At the r2SCAN meta-GGA level, the (10-10) surface of Ti2Ta3Mo4 (space group P-3m1) shows a work function of 3.87 eV.

According to r2SCAN meta-GGA, cubic La4Zn2N (space group Fd-3m, #227) has a shear modulus of 20 GPa and a Young's modulus of 53 GPa.

At the r2SCAN+rVV10 level, the neutral V(Se) defect in spinel Y2CdSe4 (space group Fd-3m, #227) shows a change of the net moment by a vacancy of 0.00 μB.

According to r2SCAN meta-GGA, orthorhombic Gd2GaSn (space group Amm2, #38) has a shear modulus of 41 GPa and a Young's modulus of 102 GPa.

At the DFT (PBEsol) level, tetragonal RbK3Li12Si4O16(130) surface (space group I4/m, #87) shows a surface energy of 0.69 J/m².

At the r2SCAN meta-GGA level, the (0001) surface of K3Cu3As2 (space group R-3m) shows an ionization potential of 2.25 eV.

At the HSE06 hybrid DFT level, tetragonal Sm2O2Te (space group I4/mmm, #139) (remark: 4f levels left out) shows a calculated least direct gap of 2.99 eV and a calculated band gap with spin-orbit coupling of 2.03 eV.

According to r2SCAN meta-GGA, M'-LuTaO4 has a bulk modulus of 134 GPa.

According to r2SCAN meta-GGA, tetragonal MnAlSi (space group I4mm, #107) has a net magnetic moment of 0.00 μB per atom.

At the r2SCAN meta-GGA level, tetragonal HoHfGe (space group P4/nmm, #129) shows an elongation of the equilibrium shape of 1, a flatness of the equilibrium shape of 1.65, a share of the equilibrium shape on its main form of face of 40.1 %, a mean surface energy of the equilibrium shape of 1.28 J/m², a formation energy of a 5 nm particle of -0.500 eV per atom and a sphericity of the equilibrium shape of 0.88.

According to r2SCAN+rVV10, tetragonal Sc11Ge10 (space group I4/mmm, #139) has a density of 5.06 g/cm³, an energy above competing phases of 16 meV/atom, a cohesive energy of 5.06 eV/atom and a states at Fermi level of 0.52 per eV per atom.

According to r2SCAN meta-GGA, cubic Nb6Ni16Ge7 (space group Fm-3m, #225) has a net magnetic moment of 0.00 μB per atom.

According to HSE06 hybrid DFT, orthorhombic La11BiGa20O48 (space group F222, #22) has a formation energy of -2.53 eV per atom.

According to r2SCAN+rVV10, orthorhombic LaTe3 (space group Cmcm, #63) has an elongation of the equilibrium shape of 1.02, a flatness of the equilibrium shape of 3.11, a share of the equilibrium shape on its main form of face of 57 %, a mean surface energy of the equilibrium shape of 0.35 J/m², a formation energy of a 5 nm particle of -1.141 eV per atom and a sphericity of the equilibrium shape of 0.74.

At the r2SCAN meta-GGA level, Er3OS2F3 (space group Cc) shows a formation energy of -3.63 eV per atom.

According to r2SCAN+rVV10, rhombohedral Pt3Te8 (space group R-3, #148) has a net magnetic moment of 0.00 μB per atom.

According to r2SCANh, triclinic NaLa8Ag7O16 (space group P-1, #2) has a calculated band gap with spin-orbit coupling of 3.94 eV, a density of 5.73 g/cm³ and an energy above competing phases of 20 meV/atom.

According to r2SCAN meta-GGA, the N(i) defect in trigonal La2Ga6Al (space group P-3m1, #164) has a binding energy of one added N atom of 0.29 eV, a volume that one added N atom takes up of 8.9 Å³ and a change of the cell's net moment with one N atom added of 0.00 μB.

According to r2SCAN meta-GGA, monoclinic LuScTa2O8 (space group P2, #3) has a formation energy of -3.49 eV per atom.

According to r2SCAN meta-GGA, Sr5ZrTi4O15 (space group R-3m) has a volume of 12.4 Å³ per atom.

According to r2SCAN meta-GGA, the (310) surface of Cu13Ge2 (space group C2/m) has a surface energy of 1.39 J/m².

According to a hydrogen-like model (on r2SCAN+rVV10's band mass), the P(i) defect in tetragonal CdZnSn2Sb4 (space group I-4, #82) (remark: a hydrogen-like estimate) has a defect's acceptor level, above the valence-band top of 0.01 eV and a defect's deepest level, from the nearer band edge of 0.01 eV.

At the r2SCAN meta-GGA level, the (11-20) surface of Sr4RuO6 (space group R-3c) (remark: on (11−20), C next to Sr, H to O) shows an energy of CH4's fragments side by side in r2SCAN of 0.60 eV.

At the r2SCAN meta-GGA level, orthorhombic LiLaAl (space group Pnma, #62) shows a formation energy of -0.21 eV per atom.

At the DD-RSH-CAM with spin-orbit coupling level, B1 CaTe shows a calculated band gap of 2.22 eV. As measured, it has an optical gap of 4.1 eV.

According to r2SCAN+rVV10, orthorhombic Bi2In3S7 (space group Cmc2_1, #36) has a shear modulus of 16 GPa and a Young's modulus of 44 GPa.

According to the study of a defect in HSE06 (with r2SCAN's lattice and size correction), the Hg(Ga) defect in monoclinic Ag2Ga2SeS3 (space group C2, #5) has a defect's donor level by HSE06, below the conduction-band bottom of 1.84 eV, a defect's acceptor level by HSE06, above the valence-band top of 0.38 eV and a defect's deepest level by HSE06, from the nearer band edge of 0.38 eV.

According to r2SCAN+rVV10, monoclinic FeCo4Al (space group C2/m, #12) has a largest atomic moment of 2.98 μB, a magnetisation of 1.65 T, a size of the spin polarisation at Fermi level of 60 % and a lead of parallel spins over the best other order of 60 meV per magnetic atom.

According to HSE06 hybrid DFT, monoclinic InGa3O6 (space group Cm, #8) has a volume of 11.8 Å³ per atom.

At the r2SCAN meta-GGA level, monoclinic NaNi3O6 (space group C2/m, #12) (remark: the magnetic order is undecided) shows a net magnetic moment of 0.00 μB per atom.

At the r2SCAN meta-GGA level, a neutral N vacancy in Mo4N3 (space group Imm2) (N-rich) shows a formation energy of 1.63 eV.

At the r2SCAN meta-GGA level, orthorhombic MoCoB2 (space group Pnma, #62) (spin-paired calculation) shows a calculated band gap of 0.00 eV.